Simulation summary

crystal	symmetry	case	method	volume [Å³ per atom]	experiment
tetragonal KSrP	P4/nmm, tetragonal	-	r2SCAN+rVV10	35.3	-
rhombohedral CsCuO₂	R3̄, rhombohedral	-	r2SCAN+U	20.2	CsCuO2 (Cmcm): volume 21.59 Å³/atom (diffraction)
monoclinic ZnRuO₄	P2/c, monoclinic	-	r²SCAN	10.6	-
rhombohedral AlSi₃C₃N	R3m, rhombohedral	-	r2SCAN+rVV10	10.3	-
rhombohedral LiSr₄CeCd₄As₇	R3m, rhombohedral	without spin polarization	r²SCAN	26.2	-
PbCdTeSe	R3m	-	HSE06+D3	27.0	-
rhombohedral K₃Zn₇InSn₆Sb₁₀	R3c, rhombohedral	-	HSE	30.8	-
Ca3Ta4Nb2O12	Cmm2	-	r²SCAN	12.5	-
hexagonal CaAl₂C₂	P6₃/mmc, hexagonal	-	r²SCAN	13.0	-
monoclinic CuNOF₄	P2₁/m, monoclinic	-	r2SCAN+rVV10	11.8	-
hexagonal LiCuSi	P6₃/mmc, hexagonal	-	r²SCAN	12.9	-
trigonal Li₂TaIrTe₄	P3̄m1, trigonal	without spin polarization	r²SCAN	22.9	-
monoclinic CsHf₂Zr₄Si₃Te₆	C2/m, monoclinic	-	r²SCAN	31.9	-
monoclinic HgGa₂S₂	C2/m, monoclinic	-	r2SCAN+rVV10	22.9	-
monoclinic K₂Na₂InAl₃Bi₄Sb₁₂	Pm, monoclinic	-	r2SCAN+rVV10	32.7	-
tetragonal Li₂HgSiO₄	I4̄2m, tetragonal	-	r²SCAN	11.1	-
tetragonal W₇N	I4/m, tetragonal	-	r²SCAN	14.9	-
cubic Hf₄Ni₃CuSn₄	P4̄3m, cubic	-	r²SCAN	18.8	-
Bi4Te	P3m1	-	r2SCAN+rVV10	35.1	-
NaLiGa2Te4	I-4	-	r2SCAN+rVV10	31.7	-
monoclinic MgAl₁₀N₂O₁₉	C2/m, monoclinic	-	r2SCAN+rVV10	9.7	-
V3Co2SiN	Fd-3m	-	r²SCAN	10.7	-
Re7Mn2Cu	P-6m2	-	r²SCAN	14.4	-
hexagonal HfTaIr₆B₈	P6̄, hexagonal	-	r²SCAN	10.8	-
monoclinic Bi₂FeGaO₆	Pc, monoclinic	-	r2SCAN+U	12.4	-
cubic Fe₅O₇	F4̄3m, cubic	-	r2SCAN+U	13.1	-
monoclinic Zn₂GeSiAs₄	Pc, monoclinic	-	HSE	22.2	-
cubic In₃S₄	Fd3̄m, cubic	-	r2SCAN+rVV10	23.8	volume 22.02 Å³/atom (diffraction)
rhombohedral Re₃CN	R3m, rhombohedral	-	r²SCAN	11.2	-
hexagonal Li₃O₂	P6₃/mmc, hexagonal	-	r²SCAN	8.4	-
tetragonal sodium thiophosphate	P4̄2₁c, tetragonal	-	r2SCAN+rVV10	20.8	volume 21.44 Å³/atom (300 K, diffraction)
tetragonal MnFe₂CoAl₄	P4/mmm, tetragonal	-	r²SCAN	12.7	-